Simulation summary

crystal  symmetry  case  expt.  theory  volume [Å³/atom]
B5P4Sb  Imm2  -  -  GGA-PBE  12.9
ordered Na0.5Li0.5MgF3  Amm2  at 10 GPa  -  LDA  9.0
CoNi3Si8  Pmmm  -  -  GFN1-xTB (tight binding)  14.5
Ce3ZrO8  C2/m  -  -  SevenNet-l3i5 (machine-learned potential)  13.0
HfTaC  R3m  -  -  GGA-PBEsol  14.7
AgLiH2O2  Pm  -  -  PET-OMat-S (machine-learned potential)  11.3
GeSi2N4  R3m  at 16 GPa  -  GFN1-xTB (tight binding)  8.8
ordered In0.2Ga0.4Al0.4As  I-4m2  -  -  GFN1-xTB (tight binding)  23.4
VTiCN  P4/mmm  -  -  GFN1-xTB (tight binding)  8.8
FeCoAl2As2  R-3m  +2% biaxial strain in the (11-20) plane  -  MACE-MPA-0 (machine-learned potential)  15.4
4H-ZnS  P63mc  -  volume 19.81 Å³/atom (4-layer polytype, diffraction)  vdW-DF-cx  19.3
WC-type chromium monocarbide  -  -2% biaxial strain in the (0001) plane  -  MACE-MPA-0 (machine-learned potential)  7.9